Relaxed structures from a DFT study of I on Ge's site in Ge (Fd-3m)

They can include metastable forms, forms that only their symmetry keeps from distorting, and reference structures, such as a clean host or a free molecule. Many lattices were held, and may come from another functional.

A supercell with the defect (63 Ge and 1 I atoms, charge +1), relaxed in r2SCAN:
64
Lattice="0 0 11.3609 0 -11.3609 0 11.3609 0 0" pbc="T T T"
I 0.711 -10.651 0.71
Ge 6.392 -10.65 0.71
Ge 3.598 -7.763 0.739
Ge 9.185 -7.762 0.681
Ge 0.711 -4.969 0.71
Ge 6.391 -4.971 0.71
Ge 3.6 -2.177 0.683
Ge 9.184 -2.177 0.739
Ge 4.99 -9.23 2.131
Ge 2.132 -6.371 2.131
Ge 7.795 -6.372 2.139
Ge 4.991 -3.567 2.14
Ge 10.652 -3.566 2.131
Ge 7.795 -0.709 2.131
Ge 10.415 -8.991 2.367
Ge 2.369 -0.947 2.368
Ge 9.186 -10.677 3.598
Ge 3.599 -10.622 3.598
Ge 0.741 -7.762 3.598
Ge 6.394 -7.804 3.555
Ge 3.557 -4.966 3.555
Ge 9.227 -4.972 3.555
Ge 0.683 -2.176 3.599
Ge 6.391 -2.134 3.556
Ge 2.133 -9.229 4.989
Ge 7.794 -9.22 4.988
Ge 4.972 -6.389 4.971
Ge 10.644 -6.371 4.988
Ge 2.142 -3.566 4.989
Ge 7.811 -3.55 4.972
Ge 4.99 -0.718 4.988
Ge 10.652 -0.709 4.989
Ge 0.711 -10.649 6.391
Ge 6.391 -10.649 6.39
Ge 3.557 -7.804 6.394
Ge 9.226 -7.803 6.387
Ge 0.712 -4.969 6.39
Ge 6.391 -4.969 6.39
Ge 3.557 -2.133 6.389
Ge 9.226 -2.134 6.393
Ge 4.989 -9.221 7.793
Ge 10.651 -9.228 7.793
Ge 2.14 -6.372 7.793
Ge 7.81 -6.388 7.809
Ge 4.973 -3.55 7.81
Ge 10.644 -3.566 7.793
Ge 2.132 -0.709 7.794
Ge 7.793 -0.717 7.792
Ge 3.598 -10.677 9.185
Ge 9.184 -10.621 9.183
Ge 0.681 -7.762 9.184
Ge 6.389 -7.804 9.225
Ge 3.557 -4.972 9.225
Ge 9.225 -4.965 9.225
Ge 0.74 -2.176 9.184
Ge 6.394 -2.134 9.225
Ge 2.367 -8.991 10.414
Ge 10.414 -0.947 10.413
Ge 4.989 -6.373 10.642
Ge 10.65 -6.37 10.65
Ge 7.792 -3.567 10.643
Ge 7.794 -9.229 10.651
Ge 2.133 -3.567 10.651
Ge 4.99 -0.71 10.651

A supercell with the defect (215 Ge and 1 I atoms, charge +1), relaxed in r2SCAN:
216
Lattice="0 0 17.0413 0 -17.0413 0 17.0413 0 0" pbc="T T T"
I 0.674 -16.296 0.745
Ge 6.415 -16.335 0.706
Ge 12.051 -16.333 0.708
Ge 9.233 -13.487 0.71
Ge 3.61 -13.437 0.733
Ge 14.854 -13.435 0.669
Ge 0.712 -10.631 0.708
Ge 6.417 -10.631 0.713
Ge 12.052 -10.631 0.701
Ge 3.559 -7.812 0.709
Ge 9.232 -7.811 0.71
Ge 14.908 -7.812 0.709
Ge 0.714 -4.993 0.706
Ge 6.409 -4.989 0.705
Ge 12.051 -4.996 0.713
Ge 3.603 -2.181 0.683
Ge 14.855 -2.19 0.732
Ge 9.232 -2.138 0.709
Ge 4.998 -14.916 2.126
Ge 10.644 -14.905 2.136
Ge 7.816 -12.065 2.134
Ge 2.135 -12.043 2.125
Ge 13.459 -12.037 2.138
Ge 4.978 -9.224 2.132
Ge 10.642 -9.222 2.135
Ge 16.326 -9.222 2.136
Ge 2.136 -6.398 2.136
Ge 7.818 -6.397 2.136
Ge 13.485 -6.396 2.133
Ge 5 -3.578 2.142
Ge 10.644 -3.558 2.132
Ge 16.335 -3.577 2.126
Ge 7.82 -0.715 2.136
Ge 13.463 -0.716 2.124
Ge 16.047 -14.629 2.413
Ge 2.374 -0.954 2.388
Ge 14.854 -16.373 3.607
Ge 3.61 -16.308 3.605
Ge 9.233 -16.331 3.555
Ge 6.401 -13.485 3.556
Ge 12.065 -13.488 3.553
Ge 0.75 -13.435 3.606
Ge 3.562 -10.64 3.555
Ge 9.233 -10.648 3.553
Ge 14.909 -10.644 3.553
Ge 0.712 -7.812 3.554
Ge 6.397 -7.812 3.552
Ge 12.069 -7.812 3.553
Ge 3.554 -4.978 3.554
Ge 9.233 -4.976 3.553
Ge 14.905 -4.981 3.556
Ge 0.687 -2.19 3.605
Ge 6.4 -2.133 3.554
Ge 12.06 -2.142 3.555
Ge 2.135 -14.917 4.999
Ge 7.817 -14.907 4.977
Ge 13.459 -14.904 5.004
Ge 4.972 -12.068 4.973
Ge 10.647 -12.064 4.977
Ge 16.324 -12.038 5.004
Ge 2.133 -9.224 4.977
Ge 7.812 -9.23 4.974
Ge 13.485 -9.226 4.977
Ge 4.976 -6.394 4.975
Ge 10.65 -6.391 4.974
Ge 16.329 -6.396 4.976
Ge 2.14 -3.582 5.008
Ge 7.815 -3.555 4.975
Ge 13.488 -3.552 4.973
Ge 5.004 -0.718 5.007
Ge 10.645 -0.712 4.976
Ge 16.337 -0.715 4.999
Ge 0.712 -16.333 6.411
Ge 6.417 -16.328 6.411
Ge 12.052 -16.34 6.41
Ge 3.562 -13.486 6.401
Ge 9.233 -13.488 6.393
Ge 14.909 -13.488 6.397
Ge 12.072 -10.651 6.39
Ge 0.719 -10.631 6.41
Ge 6.394 -10.65 6.392
Ge 3.555 -7.81 6.394
Ge 9.233 -7.812 6.391
Ge 14.91 -7.812 6.392
Ge 0.708 -4.996 6.409
Ge 6.395 -4.974 6.39
Ge 12.07 -4.974 6.392
Ge 3.555 -2.134 6.399
Ge 9.231 -2.134 6.395
Ge 14.906 -2.142 6.401
Ge 4.978 -14.909 7.818
Ge 10.642 -14.906 7.82
Ge 16.326 -14.905 7.819
Ge 2.133 -12.065 7.818
Ge 7.812 -12.067 7.812
Ge 13.485 -12.064 7.815
Ge 4.972 -9.23 7.812
Ge 10.65 -9.23 7.811
Ge 16.327 -9.221 7.82
Ge 2.132 -6.397 7.823
Ge 7.812 -6.391 7.812
Ge 13.488 -6.392 7.811
Ge 4.976 -3.555 7.815
Ge 10.65 -3.552 7.812
Ge 16.33 -3.558 7.817
Ge 2.135 -0.715 7.821
Ge 7.819 -0.712 7.823
Ge 13.486 -0.712 7.817
Ge 3.559 -16.332 9.23
Ge 9.232 -16.331 9.23
Ge 14.908 -16.332 9.23
Ge 0.712 -13.487 9.23
Ge 6.397 -13.489 9.229
Ge 12.069 -13.489 9.229
Ge 3.555 -10.647 9.232
Ge 9.233 -10.65 9.229
Ge 14.91 -10.649 9.229
Ge 0.711 -7.811 9.23
Ge 6.393 -7.812 9.229
Ge 12.07 -7.813 9.229
Ge 3.555 -4.975 9.23
Ge 9.232 -4.973 9.229
Ge 14.909 -4.977 9.228
Ge 0.711 -2.138 9.229
Ge 6.396 -2.135 9.23
Ge 12.067 -2.135 9.231
Ge 2.136 -14.905 10.644
Ge 7.818 -14.905 10.645
Ge 13.485 -14.908 10.646
Ge 4.976 -12.067 10.648
Ge 16.329 -12.065 10.646
Ge 2.132 -9.219 10.644
Ge 13.488 -9.23 10.65
Ge 16.326 -6.397 10.644
Ge 2.131 -3.555 10.648
Ge 13.487 -3.556 10.647
Ge 4.975 -0.711 10.647
Ge 10.639 -0.712 10.643
Ge 16.326 -0.715 10.643
Ge 10.65 -12.067 10.65
Ge 7.812 -9.229 10.65
Ge 4.973 -6.391 10.651
Ge 10.65 -6.391 10.65
Ge 7.811 -3.553 10.65
Ge 0.715 -16.336 12.048
Ge 12.051 -16.329 12.045
Ge 0.708 -10.632 12.045
Ge 6.409 -16.336 12.053
Ge 3.554 -13.487 12.063
Ge 9.233 -13.489 12.065
Ge 14.905 -13.486 12.06
Ge 6.395 -10.651 12.067
Ge 12.07 -10.65 12.068
Ge 3.555 -7.811 12.066
Ge 9.232 -7.812 12.068
Ge 14.909 -7.813 12.064
Ge 0.714 -4.989 12.052
Ge 6.396 -4.976 12.066
Ge 12.072 -4.974 12.067
Ge 3.56 -2.14 12.061
Ge 9.232 -2.135 12.066
Ge 14.907 -2.134 12.062
Ge 4.999 -14.899 13.464
Ge 10.644 -14.91 13.483
Ge 16.335 -14.916 13.464
Ge 7.815 -12.066 13.487
Ge 13.488 -12.069 13.489
Ge 2.14 -12.034 13.46
Ge 4.976 -9.227 13.487
Ge 10.65 -9.23 13.489
Ge 16.33 -9.225 13.483
Ge 2.131 -6.394 13.486
Ge 7.811 -6.391 13.489
Ge 13.487 -6.395 13.486
Ge 4.974 -3.554 13.488
Ge 10.647 -3.556 13.486
Ge 16.32 -3.579 13.463
Ge 2.13 -0.71 13.468
Ge 7.815 -0.711 13.486
Ge 13.454 -0.72 13.458
Ge 3.603 -16.358 14.86
Ge 9.232 -16.332 14.903
Ge 14.855 -16.309 14.851
Ge 6.4 -13.487 14.908
Ge 12.06 -13.486 14.899
Ge 0.687 -13.436 14.852
Ge 3.555 -10.642 14.908
Ge 9.231 -10.647 14.907
Ge 14.906 -10.641 14.899
Ge 0.711 -7.812 14.903
Ge 6.396 -7.811 14.907
Ge 12.068 -7.81 14.907
Ge 3.56 -4.981 14.901
Ge 9.232 -4.976 14.906
Ge 14.907 -4.979 14.907
Ge 0.736 -2.182 14.86
Ge 6.401 -2.14 14.901
Ge 12.062 -2.135 14.906
Ge 2.374 -14.654 16.087
Ge 16.073 -0.953 16.088
Ge 7.82 -14.905 16.327
Ge 13.462 -14.917 16.326
Ge 10.645 -12.065 16.329
Ge 5.003 -12.034 16.323
Ge 16.337 -12.043 16.326
Ge 2.135 -9.22 16.327
Ge 7.819 -9.218 16.33
Ge 13.486 -9.224 16.329
Ge 4.975 -6.394 16.33
Ge 10.639 -6.398 16.33
Ge 16.326 -6.398 16.326
Ge 2.13 -3.574 16.332
Ge 7.815 -3.555 16.33
Ge 13.454 -3.584 16.321
Ge 4.995 -0.71 16.332
Ge 10.641 -0.715 16.327

A supercell with the defect (63 Ge and 1 I atoms, charge +1), relaxed in HSE06 with r2SCAN's correction to the forces for the k-mesh:
64
Lattice="0 0 11.3504 0 -11.3504 0 11.3504 0 0" pbc="T T T"
I 0.75 -10.679 0.671
Ge 6.382 -10.639 0.712
Ge 3.597 -7.751 0.741
Ge 9.185 -7.765 0.677
Ge 0.708 -4.963 0.712
Ge 6.393 -4.972 0.708
Ge 3.593 -2.173 0.689
Ge 9.17 -2.176 0.741
Ge 4.981 -9.218 2.134
Ge 2.129 -6.362 2.131
Ge 7.794 -6.374 2.138
Ge 4.987 -3.567 2.135
Ge 10.638 -3.561 2.133
Ge 7.781 -0.71 2.131
Ge 10.448 -9.029 2.322
Ge 2.362 -0.943 2.381
Ge 9.185 -10.674 3.586
Ge 3.596 -10.61 3.6
Ge 0.744 -7.766 3.585
Ge 6.39 -7.798 3.552
Ge 3.555 -4.96 3.553
Ge 9.219 -4.971 3.552
Ge 0.678 -2.176 3.601
Ge 6.38 -2.136 3.553
Ge 2.13 -9.22 4.99
Ge 7.794 -9.212 4.977
Ge 4.967 -6.382 4.969
Ge 10.633 -6.374 4.977
Ge 2.138 -3.562 4.985
Ge 7.802 -3.548 4.968
Ge 4.982 -0.717 4.985
Ge 10.638 -0.71 4.99
Ge 0.708 -10.639 6.388
Ge 6.393 -10.643 6.377
Ge 3.555 -7.797 6.391
Ge 9.219 -7.798 6.38
Ge 0.714 -4.973 6.378
Ge 6.384 -4.965 6.386
Ge 3.551 -2.13 6.385
Ge 9.216 -2.136 6.391
Ge 4.988 -9.216 7.783
Ge 10.638 -9.218 7.79
Ge 2.137 -6.366 7.79
Ge 7.802 -6.383 7.803
Ge 10.636 -3.568 7.783
Ge 4.965 -3.545 7.806
Ge 2.126 -0.706 7.793
Ge 7.785 -0.717 7.788
Ge 3.593 -10.662 9.177
Ge 9.17 -10.61 9.174
Ge 0.679 -7.751 9.175
Ge 6.381 -7.797 9.216
Ge 3.551 -4.965 9.221
Ge 9.217 -4.96 9.215
Ge 0.731 -2.174 9.177
Ge 6.385 -2.13 9.22
Ge 2.364 -8.97 10.408
Ge 10.391 -0.943 10.408
Ge 7.782 -9.22 10.641
Ge 4.983 -6.365 10.634
Ge 10.639 -6.362 10.641
Ge 2.126 -3.558 10.645
Ge 7.785 -3.562 10.633
Ge 4.978 -0.706 10.645

A supercell with the defect (63 Ge and 1 I atoms, charge +1), relaxed in HSE06 with r2SCAN's correction to the forces for the k-mesh:
64
Lattice="0 0 11.3504 0 -11.3504 0 11.3504 0 0" pbc="T T T"
I 0.71 -10.642 0.709
Ge 6.385 -10.642 0.709
Ge 3.595 -7.757 0.739
Ge 9.176 -7.757 0.678
Ge 0.71 -4.967 0.709
Ge 6.385 -4.967 0.709
Ge 3.595 -2.176 0.678
Ge 9.176 -2.176 0.739
Ge 4.983 -9.22 2.13
Ge 2.128 -6.365 2.13
Ge 7.786 -6.367 2.137
Ge 4.981 -3.563 2.137
Ge 10.639 -3.565 2.13
Ge 7.784 -0.71 2.13
Ge 10.407 -8.988 2.362
Ge 2.361 -0.942 2.362
Ge 9.176 -10.672 3.593
Ge 3.595 -10.612 3.593
Ge 0.74 -7.757 3.593
Ge 6.389 -7.799 3.551
Ge 3.553 -4.963 3.551
Ge 9.218 -4.97 3.551
Ge 0.68 -2.176 3.593
Ge 6.382 -2.134 3.551
Ge 2.128 -9.22 4.985
Ge 7.786 -9.213 4.983
Ge 4.966 -6.383 4.967
Ge 10.632 -6.367 4.983
Ge 2.136 -3.563 4.983
Ge 7.802 -3.547 4.967
Ge 4.981 -0.717 4.983
Ge 10.639 -0.71 4.985
Ge 0.71 -10.642 6.384
Ge 6.385 -10.642 6.384
Ge 3.553 -7.799 6.387
Ge 9.218 -7.799 6.38
Ge 0.71 -4.967 6.384
Ge 6.385 -4.967 6.384
Ge 3.553 -2.134 6.38
Ge 9.218 -2.134 6.387
Ge 4.981 -9.213 7.788
Ge 10.639 -9.22 7.786
Ge 2.136 -6.367 7.788
Ge 7.802 -6.383 7.803
Ge 10.632 -3.563 7.788
Ge 4.966 -3.547 7.803
Ge 2.128 -0.71 7.786
Ge 7.786 -0.717 7.788
Ge 3.595 -10.672 9.175
Ge 9.176 -10.612 9.175
Ge 0.68 -7.757 9.175
Ge 6.382 -7.799 9.216
Ge 3.553 -4.97 9.216
Ge 9.218 -4.963 9.216
Ge 0.74 -2.176 9.175
Ge 6.389 -2.134 9.216
Ge 2.361 -8.988 10.409
Ge 10.407 -0.942 10.409
Ge 7.784 -9.22 10.641
Ge 4.981 -6.367 10.633
Ge 10.639 -6.365 10.641
Ge 2.128 -3.565 10.641
Ge 7.786 -3.563 10.633
Ge 4.983 -0.71 10.641

A supercell with the defect (63 Ge and 1 I atoms, charge +1), relaxed in PBEsol with r2SCAN's correction to the forces for the k-mesh:
64
Lattice="0 0 11.4023 0 -11.4023 0 11.4023 0 0" pbc="T T T"
Ge 6.421 -10.695 0.707
Ge 3.612 -7.804 0.742
Ge 9.206 -7.779 0.681
Ge 0.719 -4.995 0.707
Ge 6.402 -4.975 0.716
Ge 3.62 -2.194 0.654
Ge 9.232 -2.185 0.741
I 0.659 -10.633 0.77
Ge 5.015 -9.266 2.137
Ge 2.137 -6.398 2.137
Ge 7.81 -6.382 2.148
Ge 10.691 -3.589 2.137
Ge 7.825 -0.711 2.137
Ge 4.992 -3.566 2.16
Ge 2.366 -0.94 2.328
Ge 10.388 -8.962 2.441
Ge 3.611 -10.661 3.598
Ge 9.206 -10.722 3.624
Ge 0.746 -7.78 3.623
Ge 6.421 -7.836 3.566
Ge 3.57 -4.995 3.565
Ge 9.263 -4.994 3.567
Ge 0.684 -2.185 3.598
Ge 6.421 -2.143 3.564
Ge 2.137 -9.266 5.006
Ge 7.81 -9.254 5.02
Ge 4.99 -6.414 4.989
Ge 10.682 -6.382 5.02
Ge 2.148 -3.581 5.001
Ge 7.839 -3.564 4.989
Ge 5.008 -0.722 5.001
Ge 10.691 -0.711 5.005
Ge 0.719 -10.696 6.408
Ge 6.402 -10.686 6.427
Ge 3.57 -7.838 6.408
Ge 9.263 -7.835 6.409
Ge 0.712 -4.975 6.428
Ge 6.421 -4.996 6.407
Ge 3.581 -2.154 6.398
Ge 9.263 -2.144 6.408
Ge 10.691 -9.266 7.814
Ge 4.993 -9.243 7.837
Ge 2.148 -6.402 7.822
Ge 7.839 -6.414 7.838
Ge 4.995 -3.57 7.833
Ge 10.669 -3.566 7.836
Ge 2.147 -0.721 7.804
Ge 7.827 -0.722 7.822
Ge 3.62 -10.749 9.209
Ge 9.232 -10.662 9.218
Ge 0.685 -7.806 9.218
Ge 3.58 -5.004 9.248
Ge 0.772 -2.194 9.209
Ge 6.429 -2.155 9.248
Ge 6.422 -7.838 9.26
Ge 9.263 -4.995 9.259
Ge 2.367 -9.074 10.464
Ge 10.503 -0.939 10.464
Ge 7.825 -9.266 10.692
Ge 5.009 -6.401 10.681
Ge 10.691 -6.398 10.691
Ge 2.147 -3.599 10.681
Ge 7.827 -3.581 10.68
Ge 5.025 -0.721 10.682

A supercell with the defect (63 Ge and 1 I atoms, charge +1), relaxed in PBEsol with r2SCAN's correction to the forces for the k-mesh:
64
Lattice="0 0 11.4023 0 -11.4023 0 11.4023 0 0" pbc="T T T"
I 0.714 -10.691 0.712
Ge 6.415 -10.691 0.712
Ge 3.612 -7.792 0.747
Ge 9.217 -7.792 0.676
Ge 0.714 -4.989 0.712
Ge 6.415 -4.989 0.712
Ge 3.612 -2.187 0.676
Ge 9.217 -2.187 0.747
Ge 5.01 -9.262 2.14
Ge 2.138 -6.39 2.14
Ge 10.688 -3.585 2.14
Ge 7.816 -0.713 2.14
Ge 7.822 -6.397 2.15
Ge 5.004 -3.579 2.15
Ge 10.46 -9.035 2.367
Ge 2.366 -0.94 2.367
Ge 3.612 -10.655 3.611
Ge 9.217 -10.726 3.611
Ge 0.749 -7.792 3.611
Ge 6.417 -7.833 3.569
Ge 3.571 -4.987 3.569
Ge 9.259 -4.992 3.569
Ge 0.678 -2.187 3.611
Ge 6.412 -2.145 3.569
Ge 2.138 -9.262 5.012
Ge 7.822 -9.252 5.006
Ge 4.989 -6.411 4.991
Ge 10.677 -6.397 5.006
Ge 2.148 -3.579 5.006
Ge 7.837 -3.564 4.991
Ge 5.004 -0.723 5.006
Ge 10.688 -0.713 5.012
Ge 0.714 -10.691 6.413
Ge 6.415 -10.691 6.413
Ge 3.571 -7.833 6.416
Ge 9.259 -7.833 6.41
Ge 0.714 -4.989 6.413
Ge 6.415 -4.989 6.413
Ge 3.571 -2.145 6.41
Ge 9.259 -2.145 6.416
Ge 5.004 -9.252 7.824
Ge 10.688 -9.262 7.817
Ge 2.148 -6.397 7.824
Ge 7.837 -6.411 7.838
Ge 4.989 -3.564 7.838
Ge 10.677 -3.579 7.824
Ge 2.138 -0.713 7.817
Ge 7.822 -0.723 7.824
Ge 3.612 -10.726 9.215
Ge 9.217 -10.655 9.215
Ge 0.678 -7.792 9.215
Ge 0.749 -2.187 9.215
Ge 6.412 -7.833 9.257
Ge 3.571 -4.992 9.257
Ge 9.259 -4.987 9.257
Ge 6.417 -2.145 9.257
Ge 2.366 -9.035 10.462
Ge 10.46 -0.94 10.462
Ge 7.816 -9.262 10.689
Ge 5.004 -6.397 10.679
Ge 10.688 -6.39 10.689
Ge 2.138 -3.585 10.689
Ge 7.822 -3.579 10.679
Ge 5.01 -0.713 10.689
